Simulation summary

DFT-PBEsol predicts that potassium peroxydicarbonate (space group C2/c) has a theoretical density of 2.11 g cm⁻³.
r2SCAN+rVV10 predicts that strontium calcium titanium oxide (SrCaTi2O6) (space group Pbcm) has a net spin moment of 0.00 Bohr magnetons per atom.
DFT-HSE06 predicts that BaAl2Ge2O8 (space group P-31c) has a computed band gap of 5.66 eV.
r2SCAN+rVV10 predicts that lead aluminum sulfide (PbAl2S4) (space group I422) has an average volume per atom of 22.9 Å3/atom.
r2SCAN, static, by perturbation theory predicts that BN (space group P-6m2) has a static Kurtz–Perry effective NLO coefficient dKP of 9.00 pm/V and a max. static d_eff (all polarizations parallel) of 13.04 pm/V.
DFT-r2SCAN predicts that potassium hafnium fluoride (KHfF5) (space group Pnma) (remark: without LO-TO splitting) has a highest phonon wavenumber at q = 0 (without LO–TO splitting) of 599 1/cm.
DFT-PBEsol predicts that ZnIn2Te4 (space group I-4) has a theoretical density of 5.84 g cm⁻³. Measurements on it find a density of 5.83 g/cm³ (defect chalcopyrite).
DFT-HSE06 gives RbZn2SbTe (space group I4mm) a computed Eg^dir of 0.88 eV, a theoretical density of 5.06 g cm⁻³ and a ΔE vs. competing phases of -2 meV per atom.
DFT-r2SCAN predicts that C14 YMg2 (space group P63/mmc) has an E_f of -0.11 eV atom⁻¹. As measured, it has a formation enthalpy of -36.01 kJ/mol (calorimetry).
r2SCAN+rVV10 gives cesium dititanate (space group C2/m) a net spin moment of 0.00 Bohr magnetons per atom.
DFT-r2SCAN predicts that OsBe2Si2 (space group R-3m) has a theoretical density of 7.72 g cm⁻³, a cohesive energy of the solid of 5.03 eV atom⁻¹ and a N(EF) of 0.08 per eV per atom.
r2SCAN+rVV10 predicts that lithium zinc silicide (Li4ZnSi2) (space group R-3m) has a theoretical density of 2.24 g cm⁻³, a ΔE vs. competing phases of 19 meV per atom, a cohesive energy of the solid of 2.81 eV atom⁻¹ and a N(EF) of 0.10 per eV per atom.
r2SCAN+rVV10 predicts that KLiO (space group P213) has a net spin moment of 0.00 Bohr magnetons per atom.
r2SCAN+rVV10, for the best-conducting or the mean polarisation predicts that calcium copper zinc phosphide (CaCuZnP2) (space group P3m1) has a lowest plasmon energy for the most conductive or the average polarisation of 1.85 eV.
an independent-particle absorption spectrum (r2SCAN, shifted to HSE06's gap) predicts that Sn2BrF3 (space group P2_13) has a birefringence Δn at 589 nm of 0.000, a RI at 589 nm of 2.08 and a computed energy of the absorption threshold above the fundamental gap of 0.03 eV.
DFT-PBEsol predicts that Sr2Mg2Au intermetallic (space group Immm) has a theoretical density of 4.68 g cm⁻³ and a N(EF) of 0.74 per eV per atom.
DFT-r2SCAN gives tungsten chromium phosphide (WCrP2) (space group P-6m2) an average volume per atom of 14.2 Å3/atom.
DFT-r2SCAN gives SrHg2 intermetallic (space group Imma) an average volume per atom of 28.5 Å3/atom. Measurements on it find a volume of 26.81 Å³/atom (diffraction).
HSE06, on the structure from r2SCAN, of the electrons alone, at long wavelengths predicts that MgCd(SCN)4 (space group Pc) has a HSE06 birefringence of 0.245 and a refractive index from the HSE06 hybrid functional of 1.623.
DFT-HSE06 predicts that cesium sodium lithium chloride (CsNaLi3Cl5) (space group Pm) has a computed Eg^dir of 6.49 eV.
DFT-r2SCAN predicts that ScTi2Ir2B2 (space group Cmmm) has an average volume per atom of 12.6 Å3/atom.
r2SCAN+rVV10 predicts that cesium palladium hydride (Cs2PdH4) (space group P4_2/mnm) has a theoretical density of 3.79 g cm⁻³, a ΔE vs. competing phases of -23 meV per atom and a cohesive energy of the solid of 2.54 eV atom⁻¹.
DFT-r2SCAN predicts that BaBrO2(ClO2) (space group Cm) has a clamped-ion permittivity ε∞ computed with the r2SCAN functional of 3.23.
DFT-HSE06 predicts that PtGeS (space group Pca21) has a computed Eg^dir of 1.96 eV.
DFT-r2SCAN gives Zr2RhCu intermetallic (space group Fm-3m) an E_f of -0.45 eV atom⁻¹.
DFT-r2SCAN gives Pd2GaSb (space group Pmn21) (wavelength: 633, thickness: 10) a lowest plasma energy ħω_p over all polarisations of 4.60 eV, a reflectance R at λ = 633 nm of 57 %, a plasmonic FOM (−Re ε/Im ε) at 633 nm of 0.02, a L* of 80, an a* (+ red, − green) of 0.00 and a b* color value (+ yellow, − blue) of 3.
DFT-r2SCAN gives Co8S9Cl60 (space group P3) an attenuation length at a wavelength of 30.4 nm from time-dependent DFT of 193.7 nm, an attenuation length at a wavelength of 58.4 nm from time-dependent DFT of 11.2 nm, a TD-DFT reflectivity R at λ = 30.4 nm of 0.25 %, a TD-DFT reflectivity R at λ = 58.4 nm of 7.4 % and a 1/e absorption depth at 30.4 nm normalised to that at 58.4 nm of 17.2.
r2SCAN+rVV10 predicts that CaCuBi2 intermetallic (space group P4/nmm) has a theoretical density of 8.57 g cm⁻³, a cohesive energy of the solid of 3.27 eV atom⁻¹ and a N(EF) of 0.386 per eV per atom.
r2SCAN, averaged at 300 K predicts that thallium chloride (space group Fm-3m) has an average hole effective mass of 0.512 m0. In the lab, TlCl (Pm-3m) shows a hole mass of 0.98 m_e (along perpendicular to [100], polaron mass, X point, perpendicular to 100, cyclotron resonance).
DFT-r2SCAN predicts that CaEr2Hg6 intermetallic (space group R-3m) has an E_f of -0.48 eV atom⁻¹.
DFT-PBE predicts that TaPt2Cu intermetallic (space group Pmmn) has a computed band gap of 0.00 eV.
DFT-r2SCAN predicts that lithium titanium silicide (LiTi4Si4) (space group C2/m) has an average volume per atom of 14.7 Å3/atom.